Relaxed structures from a DFT study of Ge on Pb's site in PbZrO3 (Pbam)

They can include metastable forms and reference structures, such as a clean host or a free molecule. Learned potentials proposed many of the starting structures, and made any amorphous part.

A periodic cell (GeO96Pb31Zr32, charge -2), relaxed in r2SCAN:
160
Lattice="0 11.8259 -8.2202 0 -11.8259 -8.2202 -11.8314 0 -8.2202" pbc="T T T"
O -8.817 -0.062 -22.352
O -10.424 4.063 -20.591
O -10.498 -1.857 -20.537
Pb -10.673 1.443 -20.483
O -5.97 -0.052 -18.849
O -8.912 0.017 -18.714
Zr -10.386 -7.406 -18.461
Zr -10.301 -1.482 -18.493
Zr -7.465 1.463 -18.486
Zr -10.422 4.441 -18.519
O -8.662 3.134 -18.401
O -5.68 2.732 -18.326
O -11.613 2.76 -18.288
O -9.021 -3.054 -18.19
O -6.079 -2.891 -18.207
O -11.634 -9.057 -17.944
Ge -10.959 -10.241 -16.442
Pb -7.584 -7.366 -16.439
O -9.973 -6.998 -16.442
O -7.735 -4.847 -16.442
Pb -10.101 -4.402 -16.44
Pb -7.11 -1.578 -16.439
O -4.729 -1.179 -16.441
O -10.658 -1.123 -16.441
O -7.308 1.24 -16.441
Pb -10.646 1.532 -16.44
Pb -4.648 1.499 -16.44
O -2.251 1.894 -16.441
Pb -7.682 4.408 -16.439
O -10.057 4.648 -16.442
O -7.758 7.001 -16.441
Pb -10.121 7.551 -16.438
O -10.554 10.371 -16.441
O -11.633 -9.058 -14.941
O -3.135 -3.069 -14.654
O -9.015 -3.05 -14.696
O -6.074 -2.895 -14.677
O -5.679 2.732 -14.557
O -11.616 2.762 -14.599
O -9.063 8.706 -14.592
O -8.613 -8.64 -14.461
O -0.208 -2.829 -14.532
Zr -1.506 1.444 -14.522
O -8.661 3.135 -14.486
Zr -7.484 -10.361 -14.415
Zr -10.386 -7.405 -14.421
Zr -4.501 -7.384 -14.379
Zr -7.371 -4.454 -14.376
Zr -10.301 -1.482 -14.388
Zr -4.376 -1.473 -14.383
Zr -7.466 1.463 -14.396
Zr -10.422 4.44 -14.362
Zr -4.502 4.434 -14.37
Zr -7.357 7.356 -14.378
Zr -10.271 10.37 -14.365
O -6.06 -6.028 -14.322
O -2.95 0.003 -14.301
O -2.675 3.238 -14.261
O -6.021 5.819 -14.297
O -8.914 0.019 -14.168
O -3.079 -5.843 -14.063
O -3.09 6.004 -14.066
O -8.997 -5.855 -14.009
O -5.973 -0.054 -14.036
O -0.011 -0.041 -14
O -8.949 5.919 -13.985
O -7.192 -9.992 -12.353
O -4.513 -7.698 -12.353
Pb -7.65 -7.463 -12.362
Pb -1.149 -1.495 -12.382
Pb -10.673 1.438 -12.396
Pb -4.791 1.542 -12.357
O -1.237 1.846 -12.383
Pb -1.709 4.294 -12.4
Pb -10.063 7.332 -12.367
Pb -4.791 -10.281 -12.303
Pb -1.71 -7.533 -12.26
Pb -10.063 -4.492 -12.29
Pb -4.116 -4.484 -12.338
O -7.56 -4.116 -12.334
O -1.692 -4.113 -12.324
O -10.499 -1.858 -12.346
O -4.575 -1.834 -12.336
Pb -7.101 -1.415 -12.312
O -7.194 1.834 -12.31
O -10.423 4.064 -12.293
O -4.508 4.127 -12.309
Pb -7.652 4.363 -12.296
Pb -4.116 7.342 -12.319
O -7.559 7.71 -12.329
O -4.575 9.992 -12.327
Pb -7.1 10.411 -12.346
O -8.947 -5.909 -10.679
O -5.955 -0.031 -10.656
O -0.021 -0.026 -10.651
O -8.994 5.968 -10.656
O -3.088 -5.825 -10.599
O -3.076 5.98 -10.601
O -8.817 -0.064 -10.532
O -2.68 -8.592 -10.404
O -6.02 -6.005 -10.367
O -0.101 -6.032 -10.396
O -2.974 0.014 -10.436
O -0.045 5.888 -10.361
Zr -4.502 -7.392 -10.291
Zr -7.358 -4.47 -10.283
Zr -1.438 -4.493 -10.272
Zr -10.272 -1.457 -10.295
Zr -4.384 -1.456 -10.292
Zr -1.542 1.457 -10.301
Zr -4.501 4.442 -10.282
O -6.058 5.8 -10.343
Zr -7.372 7.372 -10.286
Zr -1.448 7.374 -10.275
Zr -4.376 10.352 -10.278
Zr -7.485 1.464 -10.247
O -2.747 3.116 -10.158
O -8.614 3.185 -10.202
Zr -1.506 -10.382 -10.14
O -9.069 -3.125 -10.073
O -0.215 9.002 -10.13
O -3.12 -3.038 -9.975
O -6.089 -2.876 -10.012
O -0.171 -2.873 -10.028
O -5.71 2.763 -10.011
O -3.141 8.752 -10.013
Pb -1.767 -7.582 -8.219
O -4.182 -7.314 -8.221
O -1.77 -4.718 -8.221
Pb -4.143 -4.345 -8.217
Pb -7.107 -1.552 -8.219
Pb -1.23 -1.606 -8.22
O -4.756 -1.135 -8.222
O -7.09 1.108 -8.222
O -1.223 1.2 -8.221
Pb -4.696 1.537 -8.221
Pb -1.748 4.41 -8.219
O -4.12 4.678 -8.221
O -1.787 6.994 -8.221
Pb -4.168 7.457 -8.218
Pb -1.096 10.419 -8.219
O -3.115 -3.034 -6.469
O -6.084 -2.88 -6.433
O -0.167 -2.875 -6.415
O -5.71 2.764 -6.434
O -2.748 3.117 -6.283
Zr -1.438 -4.492 -6.169
Zr -1.447 7.375 -6.165
Zr -4.383 -1.455 -6.149
Zr -1.541 1.457 -6.14
O -0.047 5.885 -6.083
O -0.104 -6.035 -6.048
O -2.974 0.016 -6.008
O -5.955 -0.032 -5.789
O -0.021 -0.025 -5.791
O -1.692 -4.113 -4.118
Pb -1.15 -1.496 -4.056
O -1.237 1.847 -4.06
O -0.008 -0.038 -2.446
O -2.945 -0.002 -2.141

A periodic cell (GeO96Pb31Zr32, charge -1, atomic moments summing to 0.6 μB), relaxed in r2SCAN:
160
Lattice="0 11.8259 -8.2202 0 -11.8259 -8.2202 -11.8314 0 -8.2202" pbc="T T T"
O -8.837 -0.028 -22.383
O -10.347 4.051 -20.581
O -10.518 -1.839 -20.547
Pb -10.641 1.474 -20.421
O -5.985 -0.072 -18.87
O -8.928 0.048 -18.698
Zr -10.37 -7.374 -18.478
Zr -10.291 -1.477 -18.495
Zr -7.439 1.465 -18.485
Zr -10.41 4.454 -18.512
O -5.658 2.731 -18.363
O -8.652 3.122 -18.353
O -11.577 2.751 -18.296
O -8.995 -3.038 -18.204
O -6.028 -2.902 -18.173
O -11.603 -9.038 -17.934
Ge -10.783 -10.065 -16.441
Pb -7.594 -7.348 -16.442
O -9.963 -6.986 -16.441
O -7.713 -4.837 -16.44
Pb -10.069 -4.385 -16.438
Pb -7.088 -1.562 -16.438
O -10.649 -1.134 -16.441
O -4.716 -1.076 -16.441
O -7.183 1.22 -16.441
Pb -10.613 1.523 -16.44
Pb -4.583 1.477 -16.439
O -1.945 1.586 -16.441
Pb -7.69 4.404 -16.441
O -10.058 4.671 -16.441
O -7.729 7.033 -16.44
Pb -10.119 7.592 -16.439
O -10.528 10.357 -16.441
O -11.603 -9.04 -14.947
O -8.991 -3.035 -14.677
O -3.066 -2.993 -14.731
O -6.024 -2.906 -14.709
O -11.576 2.751 -14.585
O -9.055 8.719 -14.555
O -8.592 -8.624 -14.467
O -5.657 2.729 -14.518
O -8.652 3.123 -14.529
Zr -7.474 -10.343 -14.411
Zr -10.369 -7.375 -14.403
Zr -4.5 -7.379 -14.388
Zr -7.347 -4.445 -14.37
Zr -10.291 -1.477 -14.385
Zr -4.375 -1.463 -14.368
Zr -1.507 1.425 -14.429
Zr -7.44 1.465 -14.396
Zr -4.494 4.428 -14.387
Zr -10.409 4.455 -14.369
Zr -7.34 7.365 -14.384
Zr -10.283 10.397 -14.386
O -6.049 -6.034 -14.281
O -2.658 3.214 -14.348
O -5.986 5.832 -14.265
O -8.93 0.05 -14.183
O -3.02 0.073 -14.199
O -3.088 -5.807 -14.078
O -0.059 -0.056 -14.054
O -3.066 6.004 -14.067
O -8.971 -5.843 -14.005
O -5.988 -0.075 -14.014
O -8.92 5.917 -13.988
Pb -10.639 1.472 -12.46
Pb -7.673 -7.445 -12.354
O -1.241 1.872 -12.352
Pb -1.78 4.319 -12.398
Pb -4.132 7.328 -12.366
Pb -10.036 7.372 -12.395
Pb -7.115 10.431 -12.371
Pb -4.78 -10.296 -12.318
O -7.219 -10.011 -12.347
O -4.353 -7.688 -12.35
Pb -1.781 -7.506 -12.262
Pb -10.037 -4.454 -12.263
Pb -4.132 -4.499 -12.292
O -7.528 -4.105 -12.333
O -1.678 -4.094 -12.323
O -4.563 -1.853 -12.331
O -10.518 -1.839 -12.334
Pb -1.143 -1.516 -12.337
Pb -7.116 -1.395 -12.288
Pb -4.78 1.53 -12.345
O -7.221 1.815 -12.315
O -10.346 4.052 -12.3
O -4.354 4.138 -12.312
Pb -7.674 4.382 -12.305
O -7.528 7.721 -12.327
O -4.564 9.973 -12.33
O -8.919 -5.911 -10.672
O -8.97 5.981 -10.656
O -3.065 -5.823 -10.595
O -5.961 -0.051 -10.646
O -0.022 -0.025 -10.646
O -3.086 6.017 -10.584
O -8.834 -0.031 -10.5
O -5.985 -5.993 -10.395
O -0.084 -6.022 -10.394
O -2.971 0.026 -10.43
O -6.048 5.793 -10.377
O -0.032 5.886 -10.392
O -2.657 -8.612 -10.312
Zr -4.493 -7.398 -10.274
Zr -7.34 -4.462 -10.275
Zr -1.422 -4.485 -10.268
Zr -4.376 -1.459 -10.291
Zr -10.282 -1.428 -10.275
Zr -7.474 1.482 -10.251
Zr -1.532 1.462 -10.286
Zr -4.501 4.447 -10.273
Zr -7.347 7.382 -10.289
Zr -1.449 7.352 -10.285
Zr -4.374 10.363 -10.292
Zr -1.505 -10.4 -10.231
O -8.592 3.201 -10.194
O -9.057 -3.109 -10.108
O -5.681 2.754 -10.056
O -2.72 3.133 -10.108
O -0.194 8.969 -10.058
O -3.106 -3.04 -9.972
O -6.065 -2.877 -9.998
O -0.163 -2.858 -10.038
O -3.069 8.829 -9.933
Pb -1.701 -7.602 -8.221
O -4.155 -7.302 -8.221
O -1.746 -4.746 -8.22
Pb -4.125 -4.354 -8.219
Pb -1.219 -1.586 -8.219
Pb -7.087 -1.532 -8.218
O -4.738 -1.116 -8.22
O -7.067 1.141 -8.22
O -1.193 1.2 -8.22
Pb -4.68 1.523 -8.22
Pb -1.735 4.396 -8.22
O -4.123 4.681 -8.22
O -1.748 7.013 -8.221
Pb -4.154 7.473 -8.219
Pb -1.16 10.209 -8.218
O -3.103 -3.038 -6.47
O -6.061 -2.879 -6.445
O -0.16 -2.861 -6.405
O -5.68 2.753 -6.386
O -0.191 8.965 -6.386
O -2.72 3.133 -6.333
Zr -1.421 -4.486 -6.173
Zr -1.532 1.462 -6.155
Zr -1.448 7.352 -6.155
Zr -4.375 -1.459 -6.149
O -0.084 -6.023 -6.048
O -2.971 0.027 -6.012
O -0.033 5.884 -6.05
O -5.962 -0.052 -5.796
O -0.022 -0.026 -5.796
O -1.678 -4.094 -4.119
Pb -1.144 -1.515 -4.098
O -1.241 1.872 -4.089
O -0.054 -0.052 -2.391
O -3.014 0.069 -2.242

A periodic cell (GeO96Pb31Zr32, charge +1, atomic moments summing to 0.7 μB), relaxed in r2SCAN:
160
Lattice="0 11.8259 -8.2202 0 -11.8259 -8.2202 -11.8314 0 -8.2202" pbc="T T T"
O -8.844 -0.008 -22.361
O -10.515 -1.828 -20.55
O -10.27 4.06 -20.577
Pb -10.603 1.393 -20.476
O -5.948 -0.02 -18.881
O -8.916 0.045 -18.688
Zr -10.342 -7.322 -18.495
Zr -10.29 -1.473 -18.492
Zr -7.439 1.468 -18.499
Zr -10.418 4.449 -18.511
O -8.67 3.117 -18.298
O -9.035 -3.065 -18.232
O -6.085 -2.848 -18.219
O -11.626 2.799 -18.248
O -5.717 2.811 -18.249
O -11.575 -9.046 -17.951
Ge -11.22 -10.021 -16.44
Pb -7.609 -7.412 -16.441
O -9.978 -6.993 -16.44
O -7.699 -4.795 -16.44
Pb -10.068 -4.378 -16.439
Pb -7.125 -1.537 -16.439
O -10.66 -1.132 -16.44
O -4.75 -1.12 -16.44
O -7.111 1.145 -16.44
O -1.098 1.095 -16.44
Pb -10.607 1.54 -16.441
Pb -4.703 1.522 -16.441
Pb -7.673 4.4 -16.441
O -10.064 4.738 -16.44
O -7.704 7.057 -16.44
Pb -10.092 7.462 -16.44
O -11.574 -9.047 -14.93
O -6.081 -2.85 -14.662
O -8.628 -8.664 -14.576
O -9.032 -3.062 -14.649
O -3.144 -3.078 -14.639
O -11.623 2.797 -14.632
O -5.715 2.81 -14.631
O -8.667 3.119 -14.582
O -2.723 3.107 -14.619
O -9.078 8.748 -14.615
Zr -7.479 -10.342 -14.405
Zr -4.497 -7.376 -14.385
Zr -10.341 -7.322 -14.385
Zr -7.338 -4.441 -14.375
Zr -10.289 -1.473 -14.388
Zr -4.416 -1.485 -14.376
Zr -7.439 1.468 -14.382
Zr -10.417 4.45 -14.371
Zr -4.492 4.443 -14.382
Zr -7.342 7.376 -14.382
Zr -10.304 10.415 -14.409
O -2.992 0.016 -14.258
Zr -1.596 1.425 -14.29
O -5.959 -5.947 -14.228
O -8.917 0.046 -14.193
O -5.936 5.895 -14.233
O -8.917 -5.87 -14.006
O -2.983 -5.893 -14.006
O -5.949 -0.021 -14
O -0.014 0.019 -13.97
O -8.904 5.928 -14.009
O -2.976 5.93 -14.011
Pb -4.791 -10.337 -12.383
Pb -1.797 -7.339 -12.352
Pb -10.603 1.393 -12.407
Pb -10.03 7.428 -12.399
Pb -7.112 10.393 -12.388
O -7.225 -9.966 -12.336
O -4.298 -7.743 -12.33
Pb -7.691 -7.413 -12.317
Pb -10.03 -4.399 -12.26
Pb -4.129 -4.444 -12.316
O -7.561 -4.071 -12.329
O -1.63 -4.091 -12.328
O -10.515 -1.828 -12.33
O -4.588 -1.835 -12.327
Pb -1.139 -1.511 -12.29
Pb -7.113 -1.433 -12.272
Pb -4.792 1.489 -12.278
O -7.226 1.86 -12.325
O -1.307 1.885 -12.335
O -10.27 4.06 -12.304
O -4.298 4.084 -12.331
Pb -7.692 4.412 -12.344
Pb -1.797 4.487 -12.311
Pb -4.128 7.382 -12.344
O -7.56 7.755 -12.332
O -4.588 9.991 -12.333
O -8.903 -5.899 -10.651
O -2.976 -5.897 -10.65
O -0.009 0.003 -10.666
O -2.982 5.931 -10.655
O -8.917 5.955 -10.656
O -5.93 -0.002 -10.648
O -8.842 -0.011 -10.52
O -0.054 -5.977 -10.387
O -5.936 -5.929 -10.428
O -2.96 0.012 -10.427
O -5.958 5.88 -10.431
O -0.031 5.898 -10.424
Zr -4.493 -7.382 -10.279
Zr -7.343 -4.45 -10.279
Zr -1.424 -4.451 -10.276
Zr -4.377 -1.459 -10.282
Zr -10.304 -1.41 -10.251
Zr -7.479 1.484 -10.257
Zr -1.535 1.479 -10.266
Zr -4.498 4.449 -10.276
Zr -7.339 7.384 -10.285
Zr -1.433 7.387 -10.277
Zr -4.416 10.341 -10.284
O -5.698 2.79 -10.053
O -8.631 3.16 -10.084
O -2.725 -8.72 -10.042
O -9.082 -3.08 -10.046
O -3.149 -3.089 -10.034
O -6.109 -2.825 -10.025
O -0.197 -2.81 -10.049
O -2.754 3.114 -10.039
O -3.147 8.745 -10.023
O -0.191 9.011 -10.031
Pb -1.761 -7.373 -8.221
O -4.144 -7.055 -8.221
O -1.785 -4.753 -8.22
Pb -4.178 -4.363 -8.219
Pb -7.116 -1.547 -8.219
Pb -1.221 -1.524 -8.219
O -10.655 -1.132 -8.22
O -4.736 -1.14 -8.22
O -1.184 1.142 -8.22
O -7.105 1.158 -8.22
Pb -4.697 1.52 -8.222
Pb -1.742 4.411 -8.221
O -4.143 4.772 -8.22
O -1.784 7.057 -8.22
Pb -4.183 7.446 -8.22
Pb -1.227 10.242 -8.22
O -3.146 -3.087 -6.407
O -6.106 -2.827 -6.415
O -0.194 -2.811 -6.392
O -5.695 2.788 -6.389
O -2.751 3.115 -6.4
O -0.188 9.009 -6.41
Zr -1.423 -4.451 -6.164
Zr -4.377 -1.459 -6.158
Zr -1.535 1.479 -6.174
Zr -1.433 7.387 -6.164
O -0.053 -5.978 -6.053
O -2.961 0.013 -6.015
O -0.032 5.897 -6.017
O -5.931 -0.003 -5.793
O -0.009 0.002 -5.775
O -1.63 -4.091 -4.113
Pb -1.139 -1.512 -4.148
O -1.307 1.885 -4.105
O -0.013 0.02 -2.471
O -2.991 0.014 -2.181
Zr -1.596 1.425 -2.15

A periodic cell (GeO48Pb15Zr16), relaxed in r2SCAN with forces of up to 0.23 eV/Å left:
80
Lattice="-5.9157 0 8.2202 5.9157 0 8.2202 0 11.8259 0" pbc="T T T"
O 0.197 2.83 1.734
O -0.179 9.019 1.855
Zr 1.47 4.452 2.05
O 0.222 0.215 2.094
Zr -1.401 7.352 2.074
O 0.044 5.907 2.196
O -1.254 1.75 4.105
O 1.644 4.032 4.107
Pb 1.854 7.336 4.135
O -1.605 7.758 4.117
O 1.318 10.087 4.105
Pb 1.2 1.462 4.239
Pb -1.794 4.438 4.184
Pb -1.144 10.203 4.294
O -2.903 5.894 5.768
O 2.995 5.88 5.78
O 0.061 0.027 5.87
O 0.038 5.901 6.005
O -2.849 11.716 5.964
O 3.004 11.814 6.061
Zr -1.542 1.429 6.193
Zr 1.464 4.425 6.166
Zr -1.402 7.334 6.188
Zr -4.367 10.372 6.18
Zr 1.586 10.363 6.182
O -2.693 3.12 6.313
O -3.156 8.676 6.334
O -0.236 9.055 6.304
O 0.225 2.792 6.372
O 3.144 3.037 6.427
O 2.772 8.703 6.385
O -1.156 1.145 8.221
O 4.849 1.224 8.246
Pb 1.226 1.512 8.222
Pb -1.724 4.332 8.239
Pb 4.194 4.345 8.227
O -4.071 4.776 8.222
O 1.807 4.755 8.22
O -1.754 7.046 8.22
O 4.175 7.06 8.216
Pb 1.802 7.431 8.238
Pb -4.165 7.467 8.205
Pb 4.752 10.216 8.243
O -4.665 10.481 8.216
O 1.186 10.637 8.22
Pb -1.189 10.295 8.254
Ge -5.087 1.399 8.779
O 3.164 3.063 10.016
O 2.827 8.74 9.991
O -0.155 8.975 10.033
O 0.222 2.796 10.066
O -2.713 3.11 10.101
O -3.112 8.7 10.06
Zr -1.529 1.432 10.271
Zr 4.317 1.443 10.348
Zr 1.451 4.441 10.289
Zr -1.396 7.358 10.288
Zr -4.325 10.321 10.28
Zr 1.552 10.319 10.296
O -0.015 5.853 10.404
O -2.838 11.717 10.431
O 2.986 11.794 10.374
O 2.984 5.911 10.625
O 0.038 11.813 10.645
O -2.945 5.906 10.676
O -1.336 1.781 12.326
O 1.684 4.089 12.327
Pb -1.765 4.377 12.288
O -1.595 7.723 12.331
O 1.363 9.948 12.327
Pb -1.134 10.366 12.336
Pb 1.136 1.497 12.357
Pb 1.804 7.356 12.425
O 0.03 11.797 13.985
O 0.098 5.945 14.255
Zr -1.456 1.464 14.402
Zr 1.442 4.378 14.42
Zr -1.379 7.343 14.374
O 0.139 2.868 14.454
O -0.187 8.988 14.604

A periodic cell (GeO48Pb15Zr16, charge +2), relaxed in r2SCAN with forces of up to 0.28 eV/Å left:
80
Lattice="-5.9157 0 8.2202 5.9157 0 8.2202 0 11.8259 0" pbc="T T T"
O -0.151 9.006 1.679
Zr 1.432 4.377 2.025
Zr -1.387 7.363 2.042
O 0.124 2.86 2.1
O 0.095 5.969 2.128
O -0.058 11.793 2.495
Pb 1.778 7.33 4.011
Pb -1.211 10.375 4.043
Pb 1.084 1.562 4.091
O -1.504 1.708 4.112
O 1.697 4.133 4.119
Pb -1.748 4.267 4.111
O -1.606 7.726 4.087
O 1.264 10.014 4.08
O -3.104 6.03 5.819
O 2.841 6.031 5.868
O -0.293 11.65 5.901
O 2.737 0.132 6.039
O -0.122 5.771 6.043
Zr 4.198 1.452 6.064
Zr -1.428 7.34 6.133
Zr 1.47 10.297 6.125
Zr -1.599 1.488 6.19
Zr -4.426 4.402 6.188
Zr 1.416 4.436 6.152
O 0.227 2.716 6.263
O -2.577 3.298 6.31
O -3.457 0.423 6.401
O 3.235 3.168 6.396
O -2.953 8.923 6.485
O -0.065 8.851 6.466
O 2.909 8.871 6.468
Ge -5.104 0.84 7.266
O 5.027 1.151 8.123
Pb 1.787 7.414 8.117
Pb -1.231 10.266 8.11
O -1.198 1.261 8.233
Pb 1.201 1.454 8.226
Pb -1.666 4.409 8.233
Pb 4.198 4.421 8.229
O 1.78 4.716 8.212
O -4.07 4.773 8.225
O -1.752 7.02 8.222
O 4.164 7.014 8.205
Pb 4.516 10.143 8.191
O 1.167 10.698 8.191
O -4.8 11.089 8.205
Pb -4.175 7.335 8.297
O 2.835 8.783 9.944
O 3.153 3.058 10.022
O 0.218 2.774 10.146
O -2.723 3.144 10.144
O -3.143 8.789 10.05
O -0.219 9.059 10.126
O 2.947 0.039 10.236
Zr 4.462 1.457 10.194
Zr -4.432 10.406 10.248
Zr 1.561 10.36 10.219
Zr -1.575 1.46 10.252
Zr 1.454 4.414 10.255
Zr -1.402 7.355 10.254
O 0.026 5.904 10.443
O -2.905 11.757 10.526
O -0.01 0.004 10.593
O 2.957 5.925 10.618
O -2.96 5.955 10.633
Pb -1.295 10.303 11.996
Pb 1.229 1.515 12.113
Pb -1.773 4.409 12.233
Pb 1.801 7.237 12.218
O 1.653 4.065 12.339
O -1.614 7.731 12.33
O 1.444 10.098 12.321
O -1.313 1.822 12.353
O -0.105 11.768 14.159
O -0.106 5.715 14.275
Zr -1.413 7.296 14.345
Zr 1.48 10.153 14.298
O 0.549 2.491 14.731
O -0.026 8.867 14.744

A periodic cell (GeO96Pb31Zr32, charge -2), relaxed in r2SCAN:
160
Lattice="0 11.8259 -8.2202 0 -11.8259 -8.2202 -11.8314 0 -8.2202" pbc="T T T"
Zr -10.3 -1.408 -22.608
O -11.529 2.649 -22.559
O -8.871 0.003 -22.344
O -10.573 -1.846 -20.554
Pb -10.641 1.612 -20.6
O -10.189 4.067 -20.584
O -5.955 -0.021 -18.891
O -8.875 -0.007 -18.631
Zr -10.31 -1.443 -18.514
Zr -7.458 1.473 -18.511
Zr -10.423 4.458 -18.52
Zr -10.404 -7.43 -18.313
O -9.058 -3.074 -18.313
O -6.087 -2.825 -18.252
O -11.621 2.784 -18.317
O -5.719 2.78 -18.302
O -8.701 3.077 -18.236
Pb -7.516 -7.328 -16.438
O -9.743 -6.681 -16.439
O -7.653 -4.682 -16.439
Pb -10.096 -4.304 -16.447
Pb -7.144 -1.535 -16.443
O -10.634 -1.165 -16.442
O -4.798 -1.098 -16.438
O -7.082 1.14 -16.441
Pb -4.712 1.479 -16.447
Pb -10.612 1.565 -16.436
Pb -7.728 4.398 -16.443
O -10.104 4.704 -16.442
O -7.702 7.103 -16.443
Pb -10.118 7.594 -16.434
O -10.573 10.421 -16.44
Ge -10.995 -9.708 -16.305
O -3.116 -3.046 -14.682
O -8.699 3.076 -14.656
O -8.618 -8.648 -14.633
O -9.055 -3.071 -14.568
O -6.081 -2.835 -14.63
O -5.706 2.773 -14.575
O -9.067 8.75 -14.574
Zr -10.391 -7.38 -14.54
O -11.626 2.782 -14.54
O -2.695 3.173 -14.489
Zr -7.481 -10.347 -14.422
Zr -4.492 -7.389 -14.382
Zr -7.352 -4.427 -14.372
Zr -4.403 -1.477 -14.378
Zr -10.309 -1.441 -14.369
Zr -7.458 1.473 -14.372
Zr -4.512 4.436 -14.405
Zr -10.417 4.459 -14.363
Zr -7.35 7.373 -14.382
O -5.987 -5.97 -14.274
O -8.873 -0.007 -14.259
O -3.039 0.065 -14.34
Zr -1.556 1.431 -14.334
O -5.907 5.928 -14.233
O -0.125 -0.114 -14.066
O -8.91 -5.881 -13.968
O -3.03 -5.876 -14.006
O -5.959 -0.026 -13.987
O -8.886 5.912 -14.033
O -3.013 5.945 -13.989
Pb -4.788 -10.332 -12.359
Pb -7.757 -7.368 -12.406
Pb -1.827 4.391 -12.405
Pb -4.136 7.343 -12.365
O -7.282 -10 -12.346
O -4.311 -7.748 -12.341
Pb -4.127 -4.49 -12.285
Pb -10.027 -4.418 -12.313
O -7.541 -4.086 -12.321
O -1.63 -4.102 -12.318
O -10.574 -1.837 -12.326
O -4.563 -1.813 -12.33
Pb -1.147 -1.508 -12.316
Pb -7.108 -1.417 -12.305
Pb -4.8 1.497 -12.306
Pb -10.659 1.651 -12.271
O -7.283 1.82 -12.316
O -1.396 1.776 -12.313
O -10.158 4.085 -12.304
O -4.305 4.082 -12.321
Pb -10.033 7.369 -12.315
O -7.536 7.738 -12.339
O -4.554 10.02 -12.33
Pb -7.107 10.406 -12.349
Pb -1.815 -7.468 -12.235
Pb -7.761 4.457 -12.241
O -3.002 -5.893 -10.668
O -5.961 -0.022 -10.657
O -8.902 5.944 -10.685
O -3.024 5.949 -10.659
O -8.882 -5.923 -10.638
O -0.086 -0.081 -10.588
O -8.862 -0.003 -10.518
O -5.907 -5.895 -10.439
O -3.029 0.041 -10.354
O -11.647 2.752 -10.438
O -5.972 5.868 -10.385
O -0.03 5.89 -10.435
O -3.028 -11.768 -10.297
Zr -4.515 -7.394 -10.256
O -0.034 -5.987 -10.322
Zr -7.348 -4.453 -10.276
Zr -1.42 -4.472 -10.26
Zr -4.392 -1.476 -10.281
Zr -10.302 -1.4 -10.268
Zr -1.542 1.449 -10.27
Zr -4.494 4.435 -10.279
Zr -7.348 7.397 -10.287
Zr -1.448 7.356 -10.287
Zr -4.395 10.358 -10.278
O -2.73 -8.666 -10.167
Zr -7.479 1.476 -10.238
O -9.083 -3.089 -10.104
O -5.705 2.774 -10.066
O -3.15 -3.094 -10.024
O -0.18 -2.868 -10.024
O -6.106 -2.827 -10.022
O -2.766 3.105 -10.029
O -8.621 3.175 -10.044
O -3.125 8.772 -9.977
O -0.203 8.953 -10.01
O -1.125 -10.162 -8.211
Pb -1.604 -7.521 -8.226
O -4.249 -7.126 -8.22
O -1.804 -4.786 -8.22
Pb -4.173 -4.405 -8.221
Pb -7.129 -1.556 -8.219
Pb -1.179 -1.525 -8.215
O -4.776 -1.13 -8.224
O -7.084 1.111 -8.22
O -1.166 1.193 -8.227
Pb -4.671 1.484 -8.217
Pb -1.748 4.365 -8.222
O -4.138 4.769 -8.222
O -1.794 7.004 -8.22
Pb -4.175 7.437 -8.219
Pb -1.152 10.217 -8.213
O -3.146 -3.089 -6.425
O -0.173 -2.875 -6.422
O -6.1 -2.831 -6.423
O -5.701 2.769 -6.378
O -2.77 3.105 -6.425
O -0.192 8.937 -6.433
Zr -1.429 -4.461 -6.177
Zr -4.397 -1.477 -6.162
Zr -1.552 1.446 -6.176
Zr -1.447 7.346 -6.152
O -0.068 -6.01 -6.114
O -3.041 0.041 -6.118
O -0.034 5.879 -6.006
O -0.097 -0.089 -5.868
O -5.967 -0.027 -5.788
O -1.634 -4.094 -4.12
Pb -1.149 -1.479 -4.114
O -1.474 1.725 -4.14
O -0.107 -0.089 -2.369
Zr -1.538 1.45 -2.092

A periodic cell (GeO48Pb15Zr16, charge -2), relaxed in r2SCAN with forces of up to 0.10 eV/Å left:
80
Lattice="-5.9157 0 8.2202 5.9157 0 8.2202 0 11.8259 0" pbc="T T T"
O -0.194 9.005 1.791
Zr 1.395 4.415 1.996
Zr -1.441 7.39 2.055
O -0.032 3.005 2.174
O 0.034 5.981 2.282
O 0.028 0.062 2.423
Pb -1.723 4.364 3.874
Pb 1.764 7.375 3.985
Pb 1.147 1.512 4.102
O 1.659 4.139 4.124
O -1.694 7.767 4.105
O 1.356 9.995 4.109
O -1.597 1.738 4.157
Pb -1.205 10.325 4.162
O 0.112 0.116 5.777
O -2.914 5.87 5.82
O 2.939 5.923 5.854
O 0.006 5.971 6.045
O 2.952 11.813 6.004
Zr -1.645 1.348 6.141
Zr 1.511 10.376 6.145
O -2.393 11.204 6.114
Zr 4.343 1.447 6.152
Zr 1.371 4.471 6.153
Zr -1.446 7.391 6.178
Zr -4.334 10.521 6.183
O -3.282 8.619 6.298
O -0.234 9.055 6.321
O 0.05 2.879 6.382
O 3.103 3.101 6.392
O 2.792 8.787 6.487
O -2.889 3.04 6.678
Ge -4.327 1.77 7.398
Pb 1.134 1.559 8.146
O -1.219 1.05 8.213
O 4.551 1.266 8.187
Pb 4.07 4.349 8.232
O 1.745 4.745 8.222
O -4.224 4.9 8.225
O 4.145 7.065 8.225
O -1.773 7.191 8.228
Pb 1.758 7.468 8.24
Pb -4.246 7.59 8.234
Pb 4.743 10.277 8.15
Pb -1.28 10.353 8.197
O -4.641 10.507 8.213
O 1.136 10.667 8.213
Pb -1.736 4.399 8.288
O 0.081 2.895 9.91
O -2.778 3.152 10.041
O 2.767 8.753 10.016
O 3.09 3.083 10.066
O -3.187 8.721 10.133
Zr 4.421 1.45 10.188
O -0.135 8.972 10.197
Zr -1.544 1.482 10.302
Zr 1.387 4.45 10.305
Zr -1.423 7.41 10.288
Zr -4.396 10.428 10.286
Zr 1.526 10.412 10.263
O -0.034 5.902 10.396
O 2.969 11.823 10.383
O -2.906 11.777 10.469
O 3 5.855 10.561
O -0.032 11.822 10.64
O -2.966 5.912 10.657
O -1.538 1.845 12.313
O 1.661 4.064 12.344
Pb -1.874 4.444 12.323
O -1.675 7.732 12.347
Pb -1.188 10.397 12.276
Pb 1.78 7.609 12.44
O 1.447 10.069 12.351
Pb 1.331 1.528 12.486
O -0.11 11.754 14.004
O -0.006 5.947 14.22
Zr 1.462 4.6 14.377
Zr -1.462 7.408 14.376
O 0.322 2.716 14.467
O -0.167 8.997 14.6
